Simulation summary

## orthorhombic perovskite lanthanum chromite
PBE+U results
E_form: -3.2 eV/atom
lab value: formation enthalpy = -1536 kJ/mol, or -3.184 eV/atom (298.15 K, from solid-state cell emf measured at 875-1175 K)

## Ce2NiO6Zr (Fm-3m)
HSE06 results
maximum spin magnetic moment on a single atom: 1.689 μB

## Fe2CoNi5 (Pmmm)
PBEsol results
E_form: -0.1 eV/atom

## gahnite (zinc aluminate)
LDA results
calculated band gap Eg: 4.2 eV

## Ge9Si (Imm2)
PET-OMat-S (machine-learned potential) results
E_form: 0.0 eV/atom

## Mg3SeTe2 (P3m1), (0001) biaxial strain, ε = +0.5%
PBEsol results
a: 4.453 Å
c: 10.84 Å
ρ_calc: 3.632 g/cm³
nearest-neighbor distance averaged over all atoms: 2.680 Å
shortest Mg–X distance (X in the first shell): 2.570 Å
maximum distance from Mg to its first-shell neighbors: 2.786 Å

## ZrPtS4 (P2/m), +0.8% biaxial strain in the (100) plane
r2SCAN+D3(BJ)-ATM results
ΔE vs. the undeformed cell: 1.219 meV per atom
average in-plane stress (σxx + σyy)/2 (tensile > 0): 1.157 GPa

## Pt2Se3Te (P2/m), (001) biaxial strain, ε = +1%
r2SCAN+D3(BJ) results
maximum distance from Pt to its first-shell neighbors: 2.656 Å
out-of-plane strain normal to (001): -2.099 %